Ba2Si3O8 (P21/c): theory against experiment

### Static dielectric constant
| source | value | notes |
|---|---|---|
| r2SCAN0 | 8 | calculated |
| r2SCAN meta-GGA | 8.34 | calculated |
| expt. | 8.2 | polycrystal, 98.6% dense, Hakki-Coleman resonator |

### Density
| source | value | notes |
|---|---|---|
| r2SCAN0 | 3.99 g/cm³ | calculated |
| HSE06 hybrid DFT | 3.9 g/cm³ | calculated |
| r2SCAN meta-GGA | 3.95 g/cm³ | calculated |
| r2SCAN+rVV10 | 4.01 g/cm³ | calculated |
| expt. | 3.93 g/cm³ | - |

### Volume
| source | value | notes |
|---|---|---|
| r2SCAN meta-GGA | 15.75 Å³/atom | calculated |
| SevenNet-0+D3(BJ) (machine-learned potential) | 15.87 Å³/atom | calculated |
| HSE06 hybrid DFT | 15.84 Å³/atom | calculated |
| DFT (PBEsol) | 15.53 Å³/atom | calculated |
| rigid-ion Morse (force field) | 16.22 Å³/atom | calculated |
| r2SCAN0 | 15.58 Å³/atom | calculated |
| r2SCAN+rVV10 | 15.5 Å³/atom | calculated |
| expt. | 15.64 Å³/atom | diffraction |

### Formation energy
| source | value | notes |
|---|---|---|
| r2SCAN+rVV10 | -3.241 eV/atom | calculated |
| DFT (PBEsol) | -3.022 eV/atom | calculated |
| HSE06 hybrid DFT | -3.078 eV/atom | calculated |
| r2SCAN meta-GGA | -3.201 eV/atom | calculated |
| SevenNet-0+D3(BJ) (machine-learned potential) | -3.061 eV/atom | calculated |
| r2SCAN0 | -3.264 eV/atom | calculated |
| expt. | -1002.5 kcal/mol, or -3.3439 eV/atom | formation enthalpy, 298 K |
| expt. | -1000.2 kcal/mol, or -3.3364 eV/atom | formation enthalpy, 298 K |